First-principles data

formula; symmetry; system; functional; result; observed
TaNbW2Se6S2; Pm; -; r2SCAN+D3(BJ); ΔHf -0.85 eV per atom; -
MgZnO₂; Pmc2₁, no. 26; (010) facet, 5.7 Å thick film; GGA-PBE; conduction band minimum below the vacuum level 4.00 eV; -
Pt2Ni; P-3m1; -; GGA-PBEsol; "electronic density of states near the Fermi level (within about 0.2 eV) 1.534 states/eV per atom; mean carrier speed at the Fermi energy 3.419 10⁵ m/s; spin polarization near EF -48.13 %; maximum local spin moment 0.878 Bohr magnetons"; -
ZnTa₂O₆; C2, no. 5; (001) facet, 17.5 Å thick film; GGA-PBEsol; calculated minimum direct band gap 3.893 eV; bulk ZnTa2O6 (Pbcn): band gap = 4.36 eV
BaClBr; P4/nmm; (100) surface, 9.9 Å film; PBE0@PBE; VBM depth below vacuum 8.02 eV; -
tetragonal SrC2; I4/mmm; neutral C vacancy, 48-atom cell, C-rich; PET-OMat-S+D3(BJ) (machine-learned potential); formation enthalpy 3.15 eV; -
Sn₂SbGaTe₅; P3m1, no. 156; -; rVV10; volume 32.3 A^3/atom; -
CaPtGa; Pnma, no. 62; (010) facet, 6.6 Å thick film; r²SCAN; work function 3.29 eV; -
InGaN₂; Cm, no. 8; (010) facet, 8.5 Å thick film; GGA-PBE; surface energy σ 1.31 J/m²; -
tetragonal CsAuBr₃; -; (100) facet, 15.9 Å thick film; GGA-PBE; surface energy σ 0.08 J/m²; -
TiSi₃C₄; P3m1, no. 156; P incorporated on the C sublattice (P_C) (site 4 of 4), 1 out of 16; PET-OMat-S (machine-learned potential); substitutional energy 0.06 eV; -
wurtzite CdS; P6₃mc, no. 186; -; SevenNet-l3i5+D3(BJ) (machine-learned potential); volume 25.3 A^3/atom; volume = 25.12 Å³/atom (diffraction)